crystal & symmetry & case & experiment & method & remark & volume [Å3/atom] \\
\hline
δ-TiH2 & Fm-3m & - & volume 7.42 Å³/atom (diffraction) & r²SCAN & - & 7 \\
rock-salt HfN & Fm-3m & - & volume 11.53 Å³/atom (diffraction) & LAK & - & 12 \\
trigonal Mo1 N2 Nb1 & #164 & - & - & PET-OMAD-S (machine-learned potential) & doubtful: the cell's symmetry or starting geometry may have kept it from a lower structure & 10 \\
InGaN2 & P-6m2 & - & - & GGA-PBEsol & - & 13 \\
monoclinic Hf1 Nb1 S8 Sn2 & #8 & +1% biaxial strain parallel to (100) & - & PBE+D3(BJ) & - & 22 \\
monoclinic As2 Fe1 O8 Zn2 & #14 & - & - & PBE+U & - & 14 \\
tetragonal C2 Co3 Cu3 Mg2 & #115 & under 7.5 GPa pressure & - & GGA-PBEsol & - & 11 \\
tetragonal C2 Ni3 Ru3 Sc2 & #115 & - & - & r²SCAN & - & 12 \\
trigonal Co1 Pd1 & #164 & - & - & GGA-PBEsol & - & 13 \\
TiMoSi4 & P2/c & - & - & BLYP & - & 15 \\
trigonal Nb1 S6 Se2 W3 & #156 & - & - & PBE+D3(BJ) & - & 18 \\
Ni2HfTiO6 & R3 & +0.8% biaxial strain in the (0001) plane & - & GGA-PBEsol & - & 10 \\
trigonal Al1 Ga1 In1 P3 & #156 & - & - & GFN1-xTB (tight binding) & - & 23 \\
scheelite-type AgTcO4 & - & +2% strain applied along the [001] axis & unstrained AgTcO4 (I41/a): volume 13.84 Å³/atom (100 K, diffraction) & r²SCAN+SOC & - & 14 \\
YInGa2O6 & P-3m1 & - & - & r²SCAN & - & 12 \\
trigonal Mo1 N3 Zr2 & #164 & - & - & GGA-PBEsol & - & 11 \\
pyrite-type HAlO2 & - & - & HAlO2 (Pnma): volume 7.38 Å³/atom (diffraction) & GGA-PBEsol & - & 7 \\
PbGe4Si7 & Cm & - & - & SevenNet-0 (machine-learned potential) & - & 23 \\
RuNi3Ge2Si2 & Pm & - & - & GGA-PBEsol & - & 13 \\
trigonal Mn2 Se1 Te1 & #156 & - & - & MACE-MPA-0 (machine-learned potential) & - & 30 \\
Ge2Sb2Te5 & Cm & - & - & GGA-PBE & - & 32 \\
orthorhombic Mo1 O6 W1 & #74 & - & - & LDA & - & 14 \\
orthorhombic B2 Fe1 Mo1 & #26 & -2% biaxial strain parallel to (100) & - & SevenNet-l3i5 (machine-learned potential) & - & 9 \\
orthorhombic Au3 In1 O2 & #51 & +0.75% strain applied along the [001] axis & - & PET-OMat-S (machine-learned potential) & - & 20 \\
Hf2ZrTiO8 & P-42m & - & - & r²SCAN & - & 11 \\
1T-HfS2 & P-3m1 & - & - & optB88-vdW & - & 22 \\
tetragonal Ba2 Hf1 O6 Pb1 & #123 & - & - & GGA-PBE & - & 16 \\
Sn2ZrTiO6 & P4mm & - & - & MACE-MPA-0 (machine-learned potential) & - & 15 \\
TlGaBi2 & P4/mmm & - & - & PET-MAD-S 1.6 (machine-learned potential) & doubtful: it relaxed to a cell whose proportions differ from the given one's by over 8% & 28 \\
monoclinic S5 Se3 Sn4 & #8 & Cm ordering, 46% unlike pairs & - & PBE+D3(BJ) & - & 24 \\
orthorhombic Nb1 Si6 Ta2 & #21 & -1.5% biaxial strain parallel to (001) & - & CHGNet 0.3.0 (machine-learned potential) & - & 14 \\
wurtzite AlSb & #186 & -2.25% strain applied along the [0001] axis & unstrained AlSb (F-43m): volume 28.86 Å³/atom (diffraction) & PET-OMat-S (machine-learned potential) & - & 30 \\